Computed values

We ran r2SCAN+rVV10 on trigonal Mo3SSe5 (No. 156) and found that its volume per atom is 20 Å³ per atom.
When orthorhombic BaCu3O4 (barium copper oxide) (No. 65) (+2% isotropic strain within the (010) plane) is calculated with BEEF-vdW, the electronic DOS in a window of about ±0.2 eV centered on the Fermi energy is 0.279 states/eV per atom, the spin polarization near the Fermi level is 8.97 %, the largest local magnetic moment (spin contribution) is 0.330 Bohr magnetons, the ΔE vs. the undeformed cell is 4.980 meV/atom and the mean in-plane normal stress in the tension-positive convention is 2.671 GPa.
When InAl3As4 (P-43m) is calculated with DFT (PBEsol) (remark: without LO-TO splitting), the highest-frequency Γ mode without LO–TO splitting is 360 cm^-1.
We ran HISS on rhombohedral cesium tribromide (No. 166) and found that its volume per atom is 39 Å³ per atom.
When SrSnN2 (I-42d) is calculated with HSE06 hybrid DFT, the mass per unit volume is 5.739 g/cm3, the ⟨d_NN⟩ is 2.193 Å, the unit-cell edge length a is 5.883 Å, the lattice parameter c is 7.838 Å and the mean bond length between the Sn site and its 4 nearest neighbours is 2.067 Å.
We ran r2SCAN meta-GGA on scheelite-type calcium molybdate and found that its volume per atom is 13 Å³ per atom. In experiments on CaMoO4 (I41/a), the volume is 12.98 Å³/atom (diffraction).
When MoCu2Ni (P4/mmm) (on the lattice of MoRu2Ni) is calculated with r2SCAN meta-GGA, the lowest zone-center optical phonon frequency (negative if imaginary) is 125.0 cm^-1.
We ran DFT (PBEsol) on Ti3MoRu2 (P4/mmm) (on the lattice of Zr3MoRu2) and found that its electronic DOS in a window of about ±0.2 eV centered on the Fermi energy is 0.802 states/eV per atom.
We ran r2SCAN meta-GGA on monoclinic Cs2H2S (No. 15) and found that its volume per atom is 27 Å³ per atom.
We ran Hartree-Fock on rhombohedral LiFeTi2O6 (lithium iron titanium oxide) (No. 146) (remark: not the ground state) and found that its polycrystalline shear modulus in the Voigt-Reuss-Hill approximation is 103.5 GPa, its isotropic Young's modulus in the Voigt–Reuss–Hill (VRH) scheme is 261.7 GPa, its second-order elastic constant C11 is 378.7 GPa, its second-order elastic constant C12 is 145.5 GPa, its second-order elastic constant C13 is 81.97 GPa and its second-order elastic constant C33 is 311.0 GPa.
We ran DFT (PBEsol) on trigonal Na2ThP2 (sodium thorium phosphide) (No. 164) (uniaxially strained by +4.5% along [0001], zero transverse strain) and found that its theoretical direct gap E_g,dir is 1.544 eV.
When tetragonal intermetallic PtNiCoAl3 (No. 99) is calculated with SCAN (remark: doubtful: it includes the strain energy of another functional's geometry), the E_form is -0.9 eV/atom.
When triclinic In2AlGaSe6 (indium aluminum gallium selenide) (No. 1) (pressurized to 4 GPa) is calculated with r2SCAN meta-GGA, the maximum distance from Al to its first-shell neighbors is 2.420 Å and the volume change is -10.15 %.
We ran optB88-vdW on hexagonal MgRuAs (magnesium ruthenium arsenide) (No. 189) and found that its E_form is -0.4 eV/atom.
We ran PET-MAD-S 1.6 (machine-learned potential) on orthorhombic LuLaSe2F2 (No. 38) and found that its ω_max(Γ) of the simulation cell is 432.5 cm^-1 and its LuSeF–LaSeF mixing energy (Cmcm endmembers as reference) is 35.56 meV/atom.
We ran rVV10 on trigonal HgB2C8N8 (No. 164) (+1.5% isotropic strain within the (0001) plane) and found that its volume per atom is 17 Å³ per atom.
We ran HSE06 hybrid DFT on monoclinic zinc metaborate (No. 15) and found that its theoretical bandgap energy is 6.5 eV.
When monoclinic Cs4AuCuAs2 (cesium gold copper arsenide) (No. 12) (pressurized to 4 GPa) is calculated with PBEsol+D3, the volume per atom is 28 Å³ per atom.
We ran r2SCAN meta-GGA on tetragonal yttrium niobate (uniaxially strained by +1.5% along [001], zero transverse strain) and found that its ⟨d_NN⟩ is 1.952 Å, its min. O–1NN distance is 1.873 Å and its maximum distance from O to its first-shell neighbors is 1.873 Å.
When orthorhombic strontium orthoplumbate (No. 55) is calculated with DFT (PBEsol), the ω_max(Γ) of the simulation cell is 514.4 cm^-1.
When AgMn2GaTe4 (I-42m) (on the lattice of AgZn2GaTe4) is calculated with r2SCAN meta-GGA, the largest local magnetic moment (spin contribution) is 4.491 Bohr magnetons.
When orthorhombic intermetallic TaRuAl (No. 63) is calculated with MACE-MPA-0 (machine-learned potential), the volume per atom is 16 Å³ per atom.
When CV2 (P-3m1) is calculated with GFN1-xTB (tight binding), the volume per atom is 11 Å³ per atom. In experiments on CV2 (Pbcn), the volume is 10.99 Å³/atom (diffraction).
When triclinic Sn2HgMgAs3P (No. 1) (+1.5% isotropic strain within the (001) plane) is calculated with r2SCAN meta-GGA, the maximum distance from Mg to its first-shell neighbors is 2.640 Å and the strain along the (001) plane normal is -1.776 %.